C10H10ClNO (P21): calculated and measured properties

Volume
- calculated, r2SCAN+rVV10: 9.68 Å³/atom
- measured: 10.04 Å³/atom (150 K, diffraction)